Simulation summary

According to r²SCAN, ZrPtNi2Si4 (Pm) (+4.5% shear strain between [010] and [001]) has a ⟨d_NN⟩ of 2.357 Å, a shortest center-to-vertex distance in the Si coordination polyhedron of 2.251 Å and a distance from silicon to the furthest atom in its first coordination sphere of 2.866 Å.
Experiment gives Si3N4 (β, P63) a formation enthalpy of -827.8 kJ/mol. According to r²SCAN, willemite-II Si3N4 (I-43d) (remark: doubtful: it includes the strain energy of another functional's geometry) has a ΔH_f of -1.18 eV per atom.
According to PET-MAD-S 1.6 (machine-learned potential), GaAlSeO₆ (P4̄2₁m, no. 113) has a volume of 9.2 A^3/atom.
According to GGA-PBE, Ir₅CoAl₆ (Cmmm, no. 65) has a ΔH_f of -0.88 eV per atom.
At the PET-MAD-S 1.6 (machine-learned potential) level, B19′ NiTi (-4.5% biaxial strain in the (010) plane) shows a frequency of the lowest Γ-point optical mode (negative values denote imaginary frequencies) of 148.0 cm⁻¹.
According to TPSS, Ga2AlSbAs2 (I-4m2) has a volume of 25.2 A^3/atom.
Experiment gives MnCoSi (Pnma) a volume of 12.34 Å³/atom (diffraction). At the GGA-PBE level, TiNiSi-type MnCoSi shows a volume of 11.9 A^3/atom.
According to LAK, Pb₃CdTe₄ (R3̄m, no. 166) (remark: doubtful: it includes the strain energy of another functional's geometry) has a ΔH_f of -0.39 eV per atom.
At the GGA-PBEsol level, In₂ScAlO₆ (P4/mmm, no. 123) shows a ΔH_f of -1.84 eV per atom.
According to GGA-PBEsol, a sheet of BiSBr has an ionisation energy of 6.71 eV.
At the MACE-MPA-0 (machine-learned potential) level, manganese diboride (P6/mmm, no. 191) (-3.6% biaxial strain in the (11-20) plane, other dimensions held) (remark: not the ground state; without LO-TO splitting) shows a maximum zone-center phonon frequency (no LO-TO splitting) of 992 cm⁻¹.
At the PBE0@PBE level, a 2D form of tin(IV) selenide shows an electron affinity χ of 4.72 eV.
According to optB88-vdW, YScIn₂N₄ (Pmm2, no. 25) (-0.8% uniaxial strain along [100]) has a volume of 13.2 A^3/atom.
When NbN (hexagonal epsilon-NbN, P63/mmc) is measured, the Poisson's ratio is 0.272 (ceramic, 300 K, ultrasonic interferometry), the longitudinal speed of sound is 8.77 km/s (ceramic, 300 K, ultrasonic interferometry), the transverse speed of sound is 4.91 km/s (ceramic, 300 K, ultrasonic interferometry) and the Debye temperature is 738 K (ceramic, 300 K, from elastic constants, ultrasonic interferometry). At the GGA-PBE level, niobium mononitride (I4₁md, no. 109) shows a c33 of 610.4 GPa, a c44 of 211.0 GPa, a Poisson's ratio (Voigt–Reuss–Hill average) of 0.203, an isotropic aggregate V_P of 8.772 km/s, a speed of sound (shear waves, polycrystal) of 5.357 km/s and a Debye temperature derived from elastic moduli of 793.3 K.
At the DFT-LDA level, MgSnS₂ (P4/nmm, no. 129) (at 2 GPa) shows a calculated bandgap energy of 0.52 eV.
According to HSE06@PBE, a 2D form of SnBiSbTe₄ (+3% uniaxial strain in its plane, at right angles to a shortest lattice vector) has a calculated bandgap energy of 0.82 eV.